When C10H8Cl2F2N2Pt [P-1, no. 2] (0.5 GPa) is calculated with rVV10, the electron band mass is 1.93 m_e.

When Pb5Si8C [R3m, no. 160] is calculated with r2SCAN, the density of states within about 0.4 eV of the Fermi energy is 0.372 states/eV per atom.

We ran MACE-MPA-0 (machine-learned potential) on CsHg [Pm-3m, no. 221] and found that its VRH shear modulus G is 2.42 GPa, its Young's modulus E in the Hill approximation is 6.21 GPa, its energy per atom referenced to the P-1 structure is 40.63 meV atom⁻¹, its Voigt-Reuss-Hill Poisson ratio ν_VRH is 0.285, its longitudinal acoustic velocity (polycrystalline average) is 1.212 km/s and its vt (polycrystal) is 0.665 km/s.

When Hf3W [Immm] is calculated with PBEsol, the density of states within about 0.2 eV of the Fermi energy is 0.993 states/eV per atom, the mean Fermi velocity ⟨vF⟩ is 3.688 10⁵ m/s, the VRH shear modulus G is 58.41 GPa, the Young's modulus E in the Hill approximation is 152.8 GPa, the Voigt-Reuss-Hill Poisson ratio ν_VRH is 0.308 and the longitudinal acoustic velocity (polycrystalline average) is 3.738 km/s.

We ran r2SCAN+D3(BJ) on C8H10N2O3 [Cc] (at 2 GPa) and found that its unit cell dimension a is 13.43 Å, its cell length b is 8.071 Å, its unit-cell parameter c is 7.665 Å, its density ρ is 1.608 g/cm³, its average nearest-neighbour interatomic distance is 1.134 Å and its minimum first-shell coordination distance d_min of N is 1.028 Å. When C8H10N2O3 (Cc) is measured, a = 14.15, b = 9.285, c = 8.108 Å (single crystal, 223 K, single-crystal X-ray diffraction, on the paper's own axes).

We ran optPBE-vdW on NbWMoS6 [Cm, no. 8] (remark: doubtful: it includes the strain energy of another functional's geometry) and found that its E_form is -1.05 eV per atom.

When LaGa [Pm-3m] is calculated with HSE06, the E_form is -0.64 eV per atom.

We ran r2SCAN+SOC on Sr2PtHg [R3m, no. 160] and found that its density of states within about 0.2 eV of the Fermi energy is 0.568 states/eV per atom.